Computed values

When Ag substituting for Li in LiPdAl<sub>2</sub> (Fm-3m) (site fraction 1/8) is calculated with r²SCAN, the length of lattice vector a is 6.081 Å, the avg. dopant–NN distance (8 neighbors) is 2.671 Å and the relative change in volume per atom is 1.148 %.

We ran PBE+D3(BJ) on InGaSe<sub>2</sub> (P-3m1) (biaxially strained by -1.2% in the (0001) plane) and found that its length of lattice vector a is 3.847 Å and its lattice parameter c is 16.49 Å.

Experimentally, LaZnSbO (P4/nmm) has a = 4.226, c = 9.538 Å (powder, 293 K, X-ray diffraction). We ran GGA-PBE on LaZnSbO (P4/nmm) and found that its length of lattice vector a is 4.248 Å and its lattice parameter c is 9.639 Å.

When Al<sub>3</sub>NPAs (P3m1) is calculated with r²SCAN, the length of lattice vector a is 3.662 Å, the lattice parameter c is 9.077 Å, the ρ<sub>calc</sub> is 3.165 g cm⁻³, the ⟨d<sub>NN</sub>⟩ is 2.147 Å and the separation of the closest pair of atoms is 1.885 Å.

We ran GGA-PBEsol on Li<sub>2</sub>ScBiS<sub>4</sub> (C2/m) and found that its length of lattice vector a is 12.33 Å, its cell parameter along the b axis is 3.776 Å, its lattice parameter c is 6.675 Å, its ρ<sub>calc</sub> is 4.298 g cm⁻³, its ⟨d<sub>NN</sub>⟩ is 2.618 Å and its average nearest-neighbor distance around Bi (CN = 6) is 2.763 Å.

When Ce substituting for La in lanthanum aluminium oxide (Imma) (doped with 12.5% cerium) is calculated with GGA-PBEsol, the length of lattice vector a is 5.336 Å, the cell parameter along the b axis is 7.529 Å, the lattice parameter c is 5.360 Å, the avg. dopant–NN distance (12 neighbors) is 2.666 Å and the relative change in volume per atom is -0.218 %.

We ran r²SCAN on F substituting for O in TiO2 (P6422) (5.56% F) and found that its length of lattice vector a is 5.714 Å, its lattice parameter c is 6.295 Å, its avg. dopant–NN distance (2 neighbors) is 1.941 Å and its relative change in volume per atom is 0.937 %.

We ran GGA-PBEsol on WMo<sub>3</sub> (Immm) and found that its length of lattice vector a is 3.131 Å, its cell parameter along the b axis is 4.438 Å, its lattice parameter c is 8.870 Å, its ρ<sub>calc</sub> is 12.71 g cm⁻³, its ⟨d<sub>NN</sub>⟩ is 2.714 Å and its separation of the closest pair of atoms is 2.714 Å.

We ran GGA-PBE on InGa4Al2Sb7 (P1) and found that its length of lattice vector a is 4.440 Å, its cell parameter along the b axis is 7.679 Å and its lattice parameter c is 13.31 Å.

When ScInN<sub>2</sub> (Pmmn) is calculated with GGA-PBEsol, the length of lattice vector a is 3.246 Å, the cell parameter along the b axis is 4.573 Å, the lattice parameter c is 6.409 Å, the ρ<sub>calc</sub> is 6.557 g cm⁻³, the ⟨d<sub>NN</sub>⟩ is 2.240 Å and the average nearest-neighbor distance around In (CN = 6) is 2.313 Å.

We ran GGA-PBEsol on PtPdTe4 (P21/c) and found that its length of lattice vector a is 6.598 Å, its cell parameter along the b axis is 6.588 Å, its lattice parameter c is 6.568 Å, its ρ<sub>calc</sub> is 9.445 g cm⁻³, its ⟨d<sub>NN</sub>⟩ is 2.706 Å and its angle β between the conventional lattice vectors a and c is 90.83 °.

We ran GGA-PBE on Al substituting for Cd in PbCdTe2 (R-3m) (25% Al) and found that its length of lattice vector a is 4.439 Å, its lattice parameter c is 22.05 Å, its avg. dopant–NN distance (6 neighbors) is 2.974 Å and its relative change in volume per atom is -1.801 %.